At the LAK level, GaNbZn$_2$ [P4/mmm] shows a theoretical band gap E$_g$ of 0.0 eV.
At the DFT (PBEsol) level, Co$_3$PdSi$_4$ [R3] shows a cell volume per atom of 11 Å³/atom.
At the HSEsol level, Zn$_7$Zr [Fm-3m] shows a mean density of states in a window of roughly ±0.2 eV centred on E$_F$ of 0.402 states/eV per atom.
At the PBEsol+SOC level, MnPt$_4$Ti$_2$V [Cmmm] (remark: doubtful) shows a total magnetic moment per atom of 0.3 Bohr magnetons per atom.
At the r2SCAN meta-GGA level, Hg$_4$Mg$_2$SSe$_5$ [Cm] ((100) in-plane biaxial strain of -0.75%) shows an energy difference ΔE with respect to the unstrained lattice of 0.673 meV per atom and a mean biaxial stress (tension positive) of -0.515 GPa.
At the PBEsol+U+SOC level, BaGd$_2$O$_3$ [C2/m] shows a total magnetic moment per atom of 0.0 Bohr magnetons per atom.
According to BEEF-vdW, AgGaSn [Fmmm] has a cell volume per atom of 23 Å³/atom.
At the PBEsol0 level, CdHg$_6$Te$_7$ [R3m] shows a theoretical band gap E$_g$ of 0.5 eV.
According to M08-HX, MgS [Pmmn] (in the MgSe lattice) has a theoretical direct band gap of 5.523 eV.
According to DFT-LDA, hexagonal HgO (+0.8% strain applied along the [0001] axis) has a minimum optical phonon frequency ω$_{min}$ at the Γ point (imaginary modes negative) of 35.07 1/cm.
At the PET-OMat-S (machine-learned potential) level, AlCuNbW [Pmm2] (remark: without LO-TO splitting) shows a maximum zone-center phonon frequency (no LO-TO splitting) of 346 1/cm.
According to B1WC, palmierite-type Ba$_3$O$_8$V$_2$ (under an applied pressure of 12 GPa) has a theoretical direct band gap of 5.576 eV. When Ba3O8V2 (R-3m) at ambient pressure is measured, the optical gap is 3.57 eV (powder, diffuse reflectance edge).
At the MACE-MPA-0 (machine-learned potential) level, Al$_3$Hf$_2$MnTi [P6mm] shows a cell volume per atom of 17 Å³/atom.
According to GAM, BaCu$_2$Se$_2$ [P-3m1] (remark: without LO-TO splitting) has a maximum zone-center phonon frequency (no LO-TO splitting) of 156 1/cm.
According to optPBE-vdW, AlCu [P4$_2$/mmc] has a cell volume per atom of 14 Å³/atom. Experiment gives AlCu (C2/m) a volume of 14.03 Å³/atom (diffraction).
At the OFR2 level, Au$_3$In$_8$Ni [Pm-3m] (remark: doubtful) shows a mixing energy relative to AuIn$_2$ and NiIn$_2$ in the Fm-3m structure of -0.027 meV per atom.
At the HSE06 hybrid DFT level, CNiV [P-62m] shows a mean density of states in a window of roughly ±0.2 eV centred on E$_F$ of 0.110 states/eV per atom, a spin polarisation near the Fermi level of 12.47 % and a largest local magnetic moment (spin contribution) of 1.040 μ_B.
According to DFT (PBEsol), Y3RhZn2 [P4/mmm] has a cell volume per atom of 21 Å³/atom.
At the revTPSS level, ordered HgSe$_{0.5}$Te$_{0.5}$ [I-42d] (in the Cd$_2$SeTe lattice) shows a theoretical band gap E$_g$ of 0.0 eV.
According to TM, MgHfIrAl [F-43m] has a cell volume per atom of 16 Å³/atom.
At the DFT (PBEsol) level, AsCdInS [R3m] (+1.5% strain applied along the [0001] axis) shows a cell volume per atom of 27 Å³/atom.
According to r²SCAN+SOC, Ba$_2$BrN$_2$ [C2/c] (-2.4% strain along the [100] axis, no transverse cell relaxation) has a mean density of states in a window of roughly ±0.2 eV centred on E$_F$ of 0.441 states/eV per atom.
At the EAM (force field) level, ordered AlW$_{0.5}$Mo$_{0.5}$ [Fm-3m] shows a minimum optical phonon frequency ω$_{min}$ at the Γ point (imaginary modes negative) of 199.8 1/cm.
According to CAM-B3LYP, ILiNi$_2$O$_6$ [R3] has a bulk modulus B$_0$ of 110 GPa.
At the DFT (PBEsol) level, Mg2Sn2PAs3 [C2] shows a theoretical band gap E$_g$ of 0.7 eV.
At the MGGAC level, I$_4$LiNa$_2$Tl [Cmmm] shows a m$_e$* of 0.45 m0.
According to MACE-MPA-0 (machine-learned potential), PdAuNiSn2 [P3m1] has a polycrystalline shear modulus in the Voigt-Reuss-Hill approximation of 17.62 GPa, an E$_{VRH}$ of 49.94 GPa, a single-crystal elastic constant C11 of 127.4 GPa, a single-crystal elastic constant C12 of 98.35 GPa, a single-crystal elastic constant C13 of 67.05 GPa and a single-crystal elastic constant C33 of 188.6 GPa.
According to HSE06 hybrid DFT, Zn3Se2Te [Imm2] (remark: without LO-TO splitting) has a maximum zone-center phonon frequency (no LO-TO splitting) of 213 1/cm.
At the r2SCAN meta-GGA level, PbTa$_2$ [I4/mmm] ((110) in-plane biaxial strain of -3.6%) shows a mean density of states in a window of roughly ±0.2 eV centred on E$_F$ of 0.337 states/eV per atom, a mean Fermi speed of 5.485 10⁵ m/s, an energy difference ΔE with respect to the unstrained lattice of 58.41 meV per atom and a mean biaxial stress (tension positive) of -14.65 GPa.
At the HSE06 hybrid DFT level, In$_3$V$_2$ [C2/m] shows a Debye temperature Θ$_D$ from the average sound velocity of 287.7 K.
According to PBEsol+D3(BJ), Cd2SSe [I41/amd] (at 2 GPa) has a mean density of states in a window of roughly ±0.2 eV centred on E$_F$ of 0.242 states/eV per atom.
At the r2SCAN meta-GGA level, GeO2 [I-4m2] (remark: without LO-TO splitting) shows a maximum zone-center phonon frequency (no LO-TO splitting) of 957 1/cm. In experiments on GeO2 (rutile, P42/mnm), the highest zone-centre phonon is 870 cm⁻¹ (single crystal, B2g, Raman).